Calculations on NaNbO3 in Pm-3m with HSEsol yield a calculated smallest valence-to-conduction band gap at the same k-point of 3.667 eV. In experiments on NaNbO3 (Pbcm), the smallest direct gap is 4.45 eV (295 K, spectroscopic ellipsometry).
Calculations on HfZrO4 in P21/c (+3% biaxial strain in the (001) plane) with DFT (PBEsol) yield a longest Zr bond length in the first coordination shell of 2.142 Å and a strain along the (001) plane normal of -2.406 %.
Calculations on Cs2InYBr6 in Fm-3m with HSE03 yield a calculated smallest valence-to-conduction band gap at the same k-point of 3.273 eV.
Calculations on SiGe in I-4m2 (-2.4% biaxial strain in the (001) plane, other dimensions held) with PET-OMAD-S (machine-learned potential) (remark: without LO-TO splitting) yield a highest phonon wavenumber at q = 0 (without LO–TO splitting) of 495 cm-1. In experiments on Si0.5Ge0.5 (diamond-type random alloy, Fd-3m), the highest zone-centre phonon is 490 cm⁻¹ (film, 300 K, Raman scattering).
Calculations on coesite (silicon dioxide) (-3% (001) biaxial strain) with optB88-vdW yield a calculated bandgap energy of 5.95 eV. Experiment gives unstrained SiO2 (phase not stated) a band gap of 9.0 eV (indirect).
Calculations on Al5P3As2 in I-4m2 (-2.25% biaxial strain in the (110) plane) with r2SCAN meta-GGA yield a softest optical mode frequency at q = 0 (negative if unstable) of 87.65 cm-1, a mean high-frequency relative permittivity of 7.648 and a polarization-averaged long-wavelength refractive index of 2.765.
Calculations on In3NPAs in P3m1 with PET-OMAD-S (machine-learned potential) yield a Voigt–Reuss–Hill shear modulus of 27.57 GPa, an E_VRH of 73.27 GPa, a C11 of 108.6 GPa, a C12 of 49.57 GPa, a C13 of 47.40 GPa and a C33 of 139.6 GPa.
Calculations on Al2Cu5Ni in R-3m (-3% (11-20) biaxial strain) with EAM (force field) yield a mean atomic volume of 12.6 A^3/atom.
With r2SCAN meta-GGA, we obtain for Hf2N2O in C2/c a CBM effective mass of 0.77 m_e.
With DFT-LDA, we obtain for Ga2O6Zn3 in R3m a CBM effective mass of 0.16 m_e.
With DFT (PBE), we obtain for Cd4SSeTe2 in Pm an E_form of -0.52 eV per atom.
With DFT-LDA, we obtain for CaCo2O12Si4 in C2 an average DOS within approximately ±0.4 eV of the Fermi level of 0.341 states/eV per atom, a spin polarization ratio near the Fermi energy of -57.16 % and a largest on-site spin moment of 2.860 μ_B.
Calculations on ZrTa3AlC5 in R3m with DFT (PBE) yield an average DOS within approximately ±0.2 eV of the Fermi level of 0.220 states/eV per atom.
With r2SCAN meta-GGA, we obtain for AlRhRu in Pmmm a magnetization M of 0.00 μ_B/atom.
With PET-OMat-S (machine-learned potential), we obtain for CrSi6Zr2 in C222 an E_form of -0.37 eV per atom.
With DFT (PBE), we obtain for a sheet of HfVS4 a work function of 5.89 eV.
With DFT (PBEsol), we obtain for Ag2Li2NbO12Ta3 in R3 (fixed Na2Li2Ta3NbO12 cell) a mean nearest-neighbor separation of 1.986 Å and a ⟨dNN⟩ (Ag site, 6-fold coordination) of 2.507 Å.
With PBE+D3(BJ), we obtain for BrClIn2O2 in Pmm2 a unit-cell parameter a of 3.610 Å, a b-axis length of 4.111 Å, a unit-cell parameter c of 8.404 Å, a crystal density of 5.019 g/cc, a mean nearest-neighbor separation of 2.309 Å and a shortest In–X distance (X in the first shell) of 2.155 Å.
Calculations on HfPb2Se6Zr in Cm with DFT (PBEsol) (remark: doubtful) yield a CBM effective mass of 0.55 m_e.
With AM05, we obtain for Ge3Mn5 in P63/mcm (fixed Mn5Si3 cell) a calculated bandgap energy of 0.00 eV. Experiment gives unstrained Ge3Mn5 (P63/mcm) a band gap of 0 eV (metallic, no gap).
Calculations on Cd2Hg6S7Se in Cm with DFT (PBEsol) yield a crystal density of 6.973 g/cc, a mean nearest-neighbor separation of 2.548 Å, a unit-cell parameter a of 28.20 Å, a b-axis length of 4.181 Å, a unit-cell parameter c of 7.239 Å and an interaxial angle β in the conventional cell of 104.9 °.
Calculations on wurtzite GaN in P63mc (+1% biaxial strain in the (0001) plane, other dimensions held) with HSE06@PBE yield a calculated smallest valence-to-conduction band gap at the same k-point of 3.058 eV. Measurements on unstrained GaN (P63mc) find a band gap of 3.4 eV (bulk).
With r2SCAN meta-GGA, we obtain for NbVN2 in Pmm2 (+1.6% biaxial strain in the (001) plane) a softest optical mode frequency at q = 0 (negative if unstable) of 258.9 cm-1.
With DFT (PBEsol), we obtain for indium sesquioxide (In2O3) in C2/m (+1% [001] uniaxial strain, lateral dimensions fixed) a mean nearest-neighbor separation of 2.098 Å, a shortest In–X distance (X in the first shell) of 2.065 Å and a longest In bond length in the first coordination shell of 2.322 Å.
With DFT (PBEsol), we obtain for Ta2Mo4Co7 in R3m an E_form of -0.16 eV per atom.
With HSE06 hybrid DFT, we obtain for LaPbAlTiO6 in F-43m a calculated bandgap energy of 3.82 eV.
With vdW-DF2, we obtain for CuFe2O6Sr3 in P4/mmm (remark: doubtful: it includes the strain energy of another functional's geometry) an E_form of -2.20 eV per atom.
Calculations on Cu3Rh in Cmmm (-0.75% (001) biaxial strain) with DFT (PBEsol) yield a mean atomic volume of 12.0 A^3/atom.
With DFT (PBE), we obtain for Al6N8SiZn in Pm (+0.75% (010) biaxial strain) a total energy per atom referenced to zero strain of 1.432 meV per atom and an average in-plane stress (tensile positive) of 2.876 GPa.
Calculations on rock-salt tin arsenide in Fm-3m with r2SCAN meta-GGA yield an E_form of -0.07 eV per atom.
Calculations on chalcopyrite copper gallium selenide in I-42d (external pressure of 2 GPa) with DFT (PBEsol) yield a mean atomic volume of 21.2 A^3/atom. When CuGaSe2 (I-42d) at ambient pressure is measured, the volume is 21.76 Å³/atom (293 K, diffraction).
Calculations on CdHfRb2S4 in P-6m2 (fixed Rb2CdHfSe4 cell) with DFT (PBE) (remark: doubtful: the average over energy may be far from the value at the Fermi level itself, and can even change the other way) yield an average DOS within approximately ±0.2 eV of the Fermi level of 0.450 states/eV per atom.